When nickel copper phosphide (Ni5CuP) in P4/mmm, tetragonal is calculated with GGA-PBEsol, the electronic density of states near the Fermi level (within about 0.2 eV) is 1.016 states/eV per atom. We ran GGA-PBEsol on cesium vanadium nitride (CsVN2) in Fd-3m, cubic (under uniaxial strain of -0.5% in the [110] direction) and found that its elastic strain energy is 0.194 meV per atom and its uniaxial stress (+ tensile, − compressive) is -0.627 GPa. When the Rh-Ni compound RhNi7 in Fm-3m, cubic is calculated with LDA, the longitudinal sound velocity v_l (polycrystalline) is 6.370 km/s, the isotropic aggregate V_S is 3.386 km/s and the θ_D from elastic constants is 513.9 K. When lithium gold bromide (LiAuBr2) in R-3m, rhombohedral is calculated with r²SCAN, the hole eff. mass (directional harmonic avg.) is 1.314 m0. When cesium copper carbide (CsCuC2) in P4/mmm, tetragonal is calculated with HSE, the calculated density is 3.140 g/cm³, the mean distance to the closest neighbouring atom is 1.957 angstrom, the cell length a is 4.849 angstrom, the lattice constant c is 4.957 angstrom and the average distance from the Cs site to its 8 nearest neighbors is 3.485 angstrom. When HfZrTiNi4As3P in Pm, monoclinic (under biaxial strain of +2% in the (001) plane, other dimensions fixed) is calculated with GGA-PBEsol, the elastic strain energy is 11.57 meV per atom and the average in-plane normal stress (+ tensile, − compressive) is 6.338 GPa. When the Ru-Cu compound Ru4Cu in Immm, orthorhombic is calculated with PET-OMat-S (machine-learned potential), the cell volume per atom is 13.5 Å3/atom. We ran r²SCAN on uranium arsenide (UAs) in P6_3/mmc, hexagonal (initialized in the wurtzite phase) (remark: doubtful) and found that its bulk modulus B is 59 GPa. In the lab, UAs (Fm-3m) shows a bulk modulus of 98 GPa (high-pressure X-ray diffraction). We ran r²SCAN on the Sc-Fe-Al compound ScFeAl2 in Cmcm, orthorhombic (FM state) and found that its net magnetization is 0.33 Bohr magnetons per atom. When the Ag-Cu-In compound Ag12CuIn3 in P4/mmm, tetragonal is calculated with PET-OMAD-S (machine-learned potential), the bulk modulus B is 102 GPa. When ordered Sr1.5Ca1.5Ge5 in C2, monoclinic is calculated with HSE, the ΔH_f is -0.47 eV per atom. When gold niobium telluride (Au3NbTe4) in Ima2, orthorhombic is calculated with SevenNet-0 (machine-learned potential), the cell volume per atom is 30.2 Å3/atom. We ran SevenNet-l3i5 (machine-learned potential) on cadmium iron oxide (CdFe2O4) in Imma, orthorhombic (at the lattice parameters of MgFe2O4) and found that its bulk modulus B is 206 GPa. When C10H14O4Pt in P-1, triclinic ((001)-plane biaxial strain: -0.5%) is calculated with r²SCAN+rVV10, the calculated minimum direct band gap is 2.678 eV. When AuHgF5 in C2/m is calculated with GGA-PBEsol, the ΔH_f is -1.05 eV per atom. We ran r²SCAN on ordered CsHgBrI1.5Cl0.5 in Pm, monoclinic (under uniaxial strain of +1.6% in the [001] direction) and found that its average transverse strain is -0.188 %. We ran HSE on lithium lanthanum yttrium sulfide (Li2LaYS4) in I-4m2, tetragonal and found that its calculated minimum direct band gap is 3.151 eV. We ran r²SCAN0 on potassium cadmium germanide (K2CdGe) in Cmcm, orthorhombic and found that its calculated E_g is 1.13 eV. We ran LDA on lanthanum yttrium bismuth telluride (La2YBiTe2) in Imm2, orthorhombic (under uniaxial strain of -2.4% in the [001] direction) and found that its electronic density of states near the Fermi level (within about 0.2 eV) is 0.511 states/eV per atom. When C6H11NO5 in P1, triclinic is calculated with SevenNet-l3i5+D3(BJ) (machine-learned potential), the cell volume per atom is 8.0 Å3/atom. In experiments on it, the volume is 8.15 Å³/atom (150 K, diffraction). When Pb6S5Se in C2/m, monoclinic is calculated with r²SCAN (remark: doubtful), the hole eff. mass (directional harmonic avg.) is 0.148 m0. When ruthenium rhodium iron phosphide (RuRhFe2P4) in Pm, monoclinic is calculated with TM, the net magnetization is 0.06 Bohr magnetons per atom. We ran RPA@r²SCAN on PtAuBi2 in P-3m1 and found that its ΔH_f is -0.16 eV per atom. We ran GGA-PBEsol on NiPd5In4 in C2/m (remark: without LO-TO splitting) and found that its highest phonon wavenumber at q = 0 (without LO–TO splitting) is 228 cm⁻¹.